compound, space group, case, method, result, experimental value
orthorhombic Y2CrC2, Pnma, (1 0 0) facet, r²SCAN, workfunction 3.31 eV, -
hexagonal TiVTe2, P63/mmc, -, r2SCAN+rVV10, formation energy -0.64 eV/atom, -
Ta2Au2Ge, I4/mmm, -, r²SCAN, formation energy -0.06 eV/atom, -
orthorhombic ZrNbMoN5, Pnma, -, r²SCAN, formation energy -1.00 eV/atom, -
ZnAl2Se4, P-3m1, -, r²SCAN, magnetization M 0.00 μ_B/atom, -
orthorhombic MnSi2, Fddd, -, r2SCAN+rVV10, ρ 5.32 g/cm³; cohesive energy Ec 4.52 eV/atom; DOS(EF) 0.142 per eV per atom, MnSi2 (tetragonal): density 5.24 g/cm³
rhombohedral Mn4BiAs2, R-3m, -, r²SCAN, formation energy -0.28 eV/atom, -
hexagonal CaGe2Bi2, P63/mmc, -, r²SCAN, volume per atom 29.6 Å³/atom, -
LaBiFe2O6, Pmn21, -, HSE06, calculated minimum vertical gap between the valence and conduction bands 3.64 eV, "LaBiFe2O6 (orthorhombic perovskite, Pnma): band gap 2.17 eV (ceramic, UV-Vis-NIR diffuse reflectance)"
Mn4Fe5, I4/mmm, -, r²SCAN, maximum atomic magnetic moment μ_max 3.44 Bohr magnetons; volume magnetization μ0M 0.26 T; abs((N_↑ − N_↓)/(N_↑ + N_↓)) at EF 9 %; min(E_non-FM) − EFM -120 meV per magnetic atom, -
trigonal MgBe8C3N2, P-3m1, -, r²SCAN, calculated band-gap energy 1.85 eV, -
wurtzite ZnTe, P63mc, -, r2SCAN+rVV10, volume per atom 28.1 Å³/atom, volume 27.59 Å³/atom (diffraction)